DFT results

DFT (LDA) gives rock-salt NbC (space group #225) (under uniaxial strain of +2.25% in the [111] direction) a mean atomic volume of 11.2 Å^3/atom. Experimentally, unstrained NbC (Fm-3m) has a volume of 11.16 Å³/atom (diffraction).
PET-MAD-S 1.6 (machine-learned potential) gives Mg3Pd4In2 (space group P-3m1) (remark: without LO-TO splitting) an ω_max(Γ) of 287 cm^-1.
DFT-PBEsol predicts that O2 Ti1 (space group #72) (remark: doubtful) has a mean atomic volume of 19.5 Å^3/atom. When O2 Ti1 (P42/mnm) is measured, the volume is 10.39 Å³/atom (diffraction).
r2SCAN+D3(BJ)-ATM predicts that Cd5SeTe4 (space group R3m) (-3% biaxial strain in the (0001) plane) has a theoretical minimum direct band gap of 0.765 eV. Experiment gives unstrained Cd5SeTe4 (alloy, F-43m) a band gap of 1.43 eV (photoluminescence).
DFT (r2SCAN) gives As1 F6 K1 (space group #148) (under uniaxial strain of +1.5% in the [0001] direction) an average transverse strain of -0.357 %.
DFT-PBEsol gives In1 La1 Y2 (space group #123) a C13 of 34.71 GPa, a C33 of 51.18 GPa, a C44 of 45.67 GPa, a direction-averaged ωp of 3.563 eV, an intraband plasma energy for polarisation parallel to the basal plane of 3.784 eV and a c-axis Drude plasma frequency of 3.074 eV.
hybrid DFT (HSE06) predicts that Al1 Nb4 O16 Sb3 (space group #1) (remark: doubtful: the cell isn't fully relaxed) has a formation energy of -2.27 eV/atom.
EAM (force field) predicts that Ag1 Au4 (space group #139) has a C44 of 44.78 GPa, a Poisson's ratio (Hill) of 0.406, a polycrystalline P-wave velocity of 3.278 km s⁻¹, an aggregate shear-wave velocity VS of 1.302 km s⁻¹ and a Debye temperature (elastic) of 171.1 K.
DFT-PBEsol predicts that As1 Sr4 (space group #221) has a formation energy of -0.47 eV/atom.
AM05 gives zinc-blende CdSe (under uniaxial strain of -0.8% in the [111] direction) a theoretical minimum direct band gap of 0.661 eV. As measured, unstrained CdSe (zincblende, F-43m) has a band gap of 1.7 eV (300 K).
DFT-PBEsol gives Li3PS4 (space group I-42m) a formation energy of -0.95 eV/atom.
hybrid DFT (HSE06) predicts that 2H-GaP (+3.6% (10-10) biaxial strain, out-of-plane dimension fixed) has a theoretical minimum direct band gap of 1.989 eV. Experimentally, GaP (wurtzite, P63mc) has a band gap of 2.13 eV (nanostructure, 4 K).
DFT (r2SCAN) gives Ge1 O6 Ru2 (space group #162) (at the lattice parameters of PbRu2O6) (remark: without LO-TO splitting) an ω_max(Γ) of 564 cm^-1.
HSE06+BSE gives palmierite-type Sr3V2O8 an EB of the lowest-lying direct exciton of 1.926 eV, an E_opt (first bright exciton) of 3.600 eV and a n at 589 nm including e–h interaction of 2.023.
rVV10 predicts that S1 Se1 Sn6 Te4 (space group #156) (at the lattice parameters of Ge6SSeTe4) has a lowest Γ-point phonon frequency excluding acoustic modes (imaginary reported as negative) of 39.02 cm^-1.
DFT (r2SCAN) predicts that ordered CaZn2STe0.5Se1.5 (space group #5) has a CBM effective mass of 0.19 m0.
DFT-PBEsol gives Y4AsP2Se (space group P2/m) (-0.75% biaxial strain in the (001) plane) a density of electronic states g(E) within roughly 0.2 eV on either side of the Fermi level of 0.208 states/eV per atom, an energy difference ΔE with respect to the unstrained lattice of 1.285 meV per atom and an avg. in-plane stress (+ = tension) of -1.217 GPa.
DFT-PBEsol predicts that Bi1 Ca2 O1 Sb1 Sr2 (space group #107) (+2% uniaxial deformation along [001], cell otherwise fixed) (remark: doubtful) has a low-frequency dielectric constant of 23.3.
DFT-PBEsol gives Mg1 Pd3 Sc2 (space group #123) (+3.6% uniaxial deformation along [110], cell otherwise fixed) (remark: doubtful) a density of electronic states g(E) within roughly 0.2 eV on either side of the Fermi level of 0.503 states/eV per atom.
DFT-PBEsol gives NiGeF6 (space group R-3) a bulk modulus B0 of 39 GPa.
DFT (r2SCAN) gives Ag1 As1 Cu2 S4 (space group #31) a lowest Γ-point phonon frequency excluding acoustic modes (imaginary reported as negative) of 39.86 cm^-1.
DFT (LDA) gives ordered SbSeBr0.25Cl0.75 (space group #156) (-3.6% uniaxial deformation along [1-100], cell otherwise fixed) a theoretical minimum direct band gap of 0.803 eV.
HSE06+D3 gives ZrCl4 (space group I-42m) a theoretical minimum direct band gap of 5.965 eV.
HISS gives Nb1 Pt1 Zn1 (space group #187) a density of electronic states g(E) within roughly 0.2 eV on either side of the Fermi level of 0.310 states/eV per atom and an average Fermi velocity of 7.156 10⁵ m/s.